Computed values

According to PBEsol, hcp elemental lithium (P63/mmc, No. 194) has a cell volume per atom of 20.1 Å³/atom. When Li (P63/mmc) is measured, the volume is 21.34 Å³/atom (78 K, diffraction).